Computed values

K2AgOBr [P4/mmm, #123] by r²SCAN -> atomic volume 24.6 Å^3/atom
SRO (SrRuO3) [I4/mcm, #140], -2% uniaxial deformation along [001] by mBEEF -> atomic volume 12.1 Å^3/atom [experiment: unstrained SrRuO3 (Pnma): volume = 12.08 Å³/atom (diffraction)]
CaEu2Zn2Ga [I4mm] by r²SCAN -> atomic volume 25.4 Å^3/atom
GeSi10C [P3m1, #156], +1.5% equibiaxial strain in (11-20) by r2SCAN+rVV10 -> atomic volume 19.0 Å^3/atom
Sc2HfN2 [Immm, #71] by PET-OMat-S (machine-learned potential) -> atomic volume 14.1 Å^3/atom
In4AlAs5 [I-4] by MACE-MPA-0 (machine-learned potential) -> atomic volume 28.3 Å^3/atom
Hf3Si2 [P4/mbm, #127], -1% equibiaxial strain in (001) by vdW-DF-cx -> atomic volume 17.5 Å^3/atom
Pt9CdIn2 [P-3m1] by PBEsol -> atomic volume 15.9 Å^3/atom
Ta2RuRh [Fm-3m, #225] by r²SCAN -> atomic volume 15.9 Å^3/atom
KNaZnS2 [C2/c, #15] by r²SCAN -> atomic volume 24.5 Å^3/atom
α-cristobalite silica [P4_12_12, #92], +1% uniaxial deformation along [001] by PBEsol -> atomic volume 15.0 Å^3/atom [experiment: unstrained SiO2 (P41212): volume = 14.40 Å³/atom (338 K, diffraction)]
Ga6SbAs5 [Cm] by r²SCAN -> atomic volume 24.0 Å^3/atom